{"compound": "ordered YCI0.5Br0.5", "system": "isolated sheet, uniaxial strain of +3% in the sheet plane, transverse to the shortest primitive vector", "method": "DFT-LDA", "remark": "doubtful: the k-mesh, or the interpolation on it, may be too coarse", "density of states within about 0.2 eV of the Fermi level [states/eV per atom]": 0.328}
{"compound": "MoNbAl6", "space_group": "C2/m", "system": "external pressure of 8 GPa", "method": "DFT (PBE)", "density of states within about 0.2 eV of the Fermi level [states/eV per atom]": 0.400}
{"compound": "Zr3N2", "space_group": "R-3c", "method": "r2SCAN+rVV10", "density of states within about 0.2 eV of the Fermi level [states/eV per atom]": 0.390}
{"compound": "YSb", "space_group": "Fm-3m", "system": "lattice fixed to that of ScSb", "method": "DFT (PBE)", "density of states within about 0.2 eV of the Fermi level [states/eV per atom]": 0.149}
{"compound": "ordered Hf0.5Zr0.5W0.5Mo1.5", "space_group": "R3m", "system": "(0001)-plane biaxial strain: -3%", "method": "optB86b-vdW", "density of states within about 0.2 eV of the Fermi level [states/eV per atom]": 0.499}
{"compound": "Fe2Mn", "space_group": "I4/mmm", "method": "WC", "remark": "doubtful", "density of states within about 0.2 eV of the Fermi level [states/eV per atom]": 1.135, "mean Fermi velocity [10⁵ m/s]": 3.260, "spin polarisation near the Fermi level [%]": -10.04, "largest spin moment on one atom [μB]": 1.464}
{"compound": "D022 TiAl3", "system": "-2.4% strain along [110], no Poisson relaxation", "method": "DFT (PBE)", "density of states within about 0.2 eV of the Fermi level [states/eV per atom]": 0.419, "mean Fermi velocity [10⁵ m/s]": 4.755, "energy relative to the unstrained cell [meV/atom]": 8.377, "uniaxial stress, positive in tension [GPa]": -7.103}
{"compound": "YGa2", "space_group": "P6/mmm", "method": "r2SCAN meta-GGA", "density of states within about 0.2 eV of the Fermi level [states/eV per atom]": 0.354, "mean Fermi velocity [10⁵ m/s]": 6.870}
{"compound": "Mo2CB", "space_group": "R-3m", "method": "SCAN", "density of states within about 0.2 eV of the Fermi level [states/eV per atom]": 0.371, "mean Fermi velocity [10⁵ m/s]": 4.149}
{"compound": "Mn2Ir3Au3", "space_group": "P-4m2", "method": "DFT (PBE)", "density of states within about 0.2 eV of the Fermi level [states/eV per atom]": 0.823, "spin polarisation near the Fermi level [%]": 39.64, "largest spin moment on one atom [μB]": 4.109}
{"compound": "Ba2RuNbO6", "space_group": "P4/mmm", "system": "+3% uniaxial deformation along [110]", "method": "r2SCAN meta-GGA", "density of states within about 0.2 eV of the Fermi level [states/eV per atom]": 0.210, "spin polarisation near the Fermi level [%]": -72.65, "largest spin moment on one atom [μB]": 0.892, "energy relative to the unstrained cell [meV/atom]": 8.766, "uniaxial stress, positive in tension [GPa]": 7.227}
{"compound": "CaPb2", "space_group": "P63/mmc", "system": "(0001)-plane biaxial strain: -2%", "method": "revPBE", "density of states within about 0.2 eV of the Fermi level [states/eV per atom]": 0.446, "energy relative to the unstrained cell [meV/atom]": 8.057, "mean in-plane stress, positive in tension [GPa]": -1.568}
{"compound": "HgSiSb2", "space_group": "P4/mmm", "method": "DFT (PBEsol)", "density of states within about 0.2 eV of the Fermi level [states/eV per atom]": 0.418, "mean Fermi velocity [10⁵ m/s]": 9.489}
{"compound": "TiSi", "space_group": "Cmmm", "method": "rSCAN", "density of states within about 0.2 eV of the Fermi level [states/eV per atom]": 0.523}
{"compound": "ordered MnGeSeTe0.5S0.5", "space_group": "Pm", "method": "rVV10", "remark": "not the ground state; doubtful", "density of states within about 0.2 eV of the Fermi level [states/eV per atom]": 0.205, "spin polarisation near the Fermi level [%]": -31.32}
{"compound": "PdNiTe4", "space_group": "P2/m", "method": "DFT-LDA", "density of states within about 0.2 eV of the Fermi level [states/eV per atom]": 0.485}
{"compound": "LuAu2", "space_group": "I4/mmm", "method": "DFT-LDA", "density of states within about 0.2 eV of the Fermi level [states/eV per atom]": 0.308, "mean Fermi velocity [10⁵ m/s]": 7.392}
{"compound": "CrNbSe4", "system": "isolated sheet, +1.2% equibiaxial in-plane strain", "method": "revPBE", "density of states within about 0.2 eV of the Fermi level [states/eV per atom]": 0.212, "spin polarisation near the Fermi level [%]": 46.64, "largest spin moment on one atom [μB]": 2.910, "energy relative to the unstrained cell [meV/atom]": 1.474, "mean in-plane stress, positive in tension [N/m]": 0.620}
{"compound": "VAu4", "space_group": "I4/m", "lab value": "ordered moment 1 μB (for V, pulsed-field magnetization)", "method": "r2SCAN meta-GGA", "density of states within about 0.2 eV of the Fermi level [states/eV per atom]": 0.596, "spin polarisation near the Fermi level [%]": 49.79, "largest spin moment on one atom [μB]": 2.089}
{"compound": "CoCu", "space_group": "P3m1", "method": "optB88-vdW", "density of states within about 0.2 eV of the Fermi level [states/eV per atom]": 0.739, "spin polarisation near the Fermi level [%]": -53.83, "largest spin moment on one atom [μB]": 1.562}
{"compound": "RuNiCuAl", "space_group": "P4mm", "system": "+2% strain along [001], no Poisson relaxation", "method": "DFT (PBEsol)", "density of states within about 0.2 eV of the Fermi level [states/eV per atom]": 1.001, "mean Fermi velocity [10⁵ m/s]": 2.577, "energy relative to the unstrained cell [meV/atom]": 3.543}
{"compound": "TaNbSe3", "space_group": "P21/m", "system": "external pressure of 6 GPa", "method": "r2SCAN+rVV10", "density of states within about 0.2 eV of the Fermi level [states/eV per atom]": 0.368}
{"compound": "Ni3Sb", "space_group": "Fm-3m", "system": "lattice fixed to that of Ni3Al", "method": "r2SCAN meta-GGA", "density of states within about 0.2 eV of the Fermi level [states/eV per atom]": 0.526, "mean Fermi velocity [10⁵ m/s]": 6.271, "largest spin moment on one atom [μB]": 0.000}
{"compound": "Ti2Ta2Ru5Ni", "space_group": "P4mm", "method": "DFT-LDA", "density of states within about 0.2 eV of the Fermi level [states/eV per atom]": 0.750, "largest spin moment on one atom [μB]": 0.001}